MS-B86bl gives Hf3Co2Li3 in P-62m (on the lattice of Hf3Co2Cu3) an electronic DOS in a window of about ±0.2 eV centered on the Fermi energy of 0.711 states/eV per atom. r2SCAN gives NaCa3Ta2O9 in P-3m1 (on the lattice of NaBa3Ta2O9) a calculated band gap of 0.00 eV. PBEsol gives intermetallic Co₄Au₅ in No. 139 a heat of formation of 0.21 eV per atom. LDA predicts that intermetallic TiCo₂ in No. 141 (remark: doubtful) has a magnetic moment of 0.00 μB per atom. MS-B86bl gives Ba2IrO4 in I4/mmm (+1% biaxial strain in the (001) plane) an electronic DOS in a window of about ±0.2 eV centered on the Fermi energy of 0.569 states/eV per atom, an energy relative to the unstrained structure of 2.452 meV per atom and an avg. in-plane stress (+ = tension) of 2.481 GPa. PET-OMat-S (machine-learned potential) predicts that intermetallic Ru₉Ni in No. 187 (under biaxial strain of -3.6% in the (0001) plane) has a volume per atom of 12.8 Å3/atom. GLLB-SC predicts that InGa3Al4N8 in P3m1 has an effective mass of electrons of 0.33 m_0. r²SCAN+D3(BJ) predicts that C₁₀H₆Br₂AgI₄N₂ in No. 2 has an a of 6.704 Å, a b lattice parameter of 8.747 Å, a c of 8.797 Å, a mass density of 3.377 g/cm3, an average nearest-neighbour interatomic distance of 1.475 Å and a smallest first-neighbour distance of nitrogen of 1.331 Å. PBEsol+D3 predicts that intermetallic Cu₇Ag in No. 187 has an electronic DOS in a window of about ±0.2 eV centered on the Fermi energy of 0.327 states/eV per atom. HSE06 predicts that KClF6 in R-3m (-0.8% biaxial strain in the (11-20) plane) (remark: doubtful) has a hole conductivity effective mass (directional harmonic mean) of 4.421 m_0. HSE06 gives AgAlGeO₄ in No. 82 (under biaxial strain of +2.4% in the (001) plane) a calculated band gap of 2.45 eV. r²SCAN+D3(BJ) gives C7H10O5 in P21 a volume per atom of 8.7 Å3/atom. Measurements on C7H10O5 (P21) find a volume of 9.03 Å³/atom (100 K, diffraction).